revPBE predicts that trigonal ZrLi2F6 (#162) has an a-axis length of 5.164 angstrom and a c lattice constant of 4.765 angstrom. Experiment gives it a = 4.98, c = 4.66 Å (diffraction). revPBE+D3 gives SiS2-type BeCl2 an a-axis length of 5.110 angstrom, a unit-cell edge length b of 9.760 angstrom and a c lattice constant of 5.179 angstrom. Measurements on BeCl2 (Ibam) find a = 5.285, b = 9.807, c = 5.227 Å (diffraction, on the paper's own axes). HSE06+D3 gives orthorhombic BaV2O6·H2O (#19) an a-axis length of 7.320 angstrom, a unit-cell edge length b of 8.919 angstrom and a c lattice constant of 9.698 angstrom. r²SCAN predicts that Ba2ZrS4 (I4/mmm) has an a-axis length of 4.982 angstrom and a c lattice constant of 15.824 angstrom. Measurements on it find a = 4.854, c = 15.911 Å (single crystal, 100 K, single-crystal X-ray diffraction). HSE06 gives AlB2-type UB2 an a-axis length of 3.100 angstrom and a c lattice constant of 4.007 angstrom. When UB2 (P6/mmm) is measured, a = 3.136, c = 3.988 Å (AlB2 type). PBE gives zincochromite (Cr2ZnO4) an a-axis length of 8.381 angstrom. Experiment gives it a = 8.33 Å (H1_1 (spinel type), diffraction). revPBE predicts that Sr2ZnSn2OS6 (P-421m) has an a-axis length of 9.884 angstrom and a c lattice constant of 6.503 angstrom. Measurements on it find a = 9.664, c = 6.33 Å (tetragonal). HSE06 predicts that defect chalcopyrite HgGa2Se4 (I-4) has an a-axis length of 5.814 angstrom and a c lattice constant of 10.915 angstrom. When it is measured, a = 5.715, c = 10.78 Å (defect chalcopyrite, 298 K). r²SCAN predicts that antifluorite K2Se (#225) has an a-axis length of 7.682 angstrom. In the lab, it shows a = 7.676 Å (diffraction). B3LYP predicts that bcc Ta has an a-axis length of 3.331 angstrom. Experimentally, Ta (Im-3m) has a = 3.303 Å (body-centered cubic, 293 K). vdW-DF3-opt2 gives monoclinic Hg3Tl2Te4 (#15) an a-axis length of 12.724 angstrom, a unit-cell edge length b of 7.509 angstrom, a c lattice constant of 13.779 angstrom and a β of 118.02 °. HSE06 predicts that ThS (Fm-3m) has an a-axis length of 5.686 angstrom. Experiment gives it a = 5.682 Å (face-centred cubic).